DFT results

Ga₂ZrTe₄ [R3m] was studied in rev-vdW-DF2, where its mean atomic volume equals 30 Å3/atom.
Within DFT-r2SCAN, Ta₂NbN₃ [P6̄2m] is found to have a formation energy of -1.3 eV per atom.
The (0001) surface of Cu6Ge [R-3] was studied in the study of adsorption in HSE06 (starting from r2SCAN's structures), where its HSE06 ΔE_ads(H) equals -0.47 eV, its HSE06 ΔE_ads(S) equals -1.04 eV and its ΔΔE_ads(H − S) from HSE06 hybrid DFT equals 0.58 eV.
Within DFT-r2SCAN, VMn₂C₂ [Cmcm] is found to have a formation energy of -0.1 eV per atom.
TmAl₂Ge₂ [P4/nmm] was studied in DFT-r2SCAN (remark: 4f moments left out), where its magnetic moment per atom equals 0.0 Bohr magnetons per atom.
Ag3VS4 [P-43m] was studied in DFT-r2SCAN, where its mean atomic volume equals 27 Å3/atom.
CuBS2 [P21/c] was studied in DFT-HSE06, where its theoretical VBM–CBM gap equals 1.8 eV. In the lab, CuBS2 (I-42d) shows a band gap of 3.61 eV (powder, UV-Vis diffuse reflectance).
ZnBeS₂ [R3m] was studied in DFT-HSE06, where its theoretical smallest direct band-gap energy E_g,dir equals 4.48 eV.
marcasite LiO2 [Pnnm] was studied in DFT-r2SCAN, where its mean atomic volume equals 9 Å3/atom. In the lab, it shows a volume of 9.61 Å³/atom (diffraction).
HgSe (mercury(II) selenide) [P1] was studied in r2SCAN+rVV10, where its theoretical smallest direct band-gap energy E_g,dir equals 0.34 eV. When HgSe (F-43m) is measured, the band gap is 0.0 eV (zero-gap material).
TiSn₂O₆ [P4₂/mnm] was studied in a calculation of effective masses (r2SCAN on HSE06's structure, without spin-orbit coupling), where its splitting between the top two valence bands at the VBM equals 0.70 eV.
Within r2SCAN+U, the (101̄) surface plane of Ba₂Sr₂BiNi₈V₇O₃₂ [P1] is found to have a specific surface energy of 0.9 J m-2.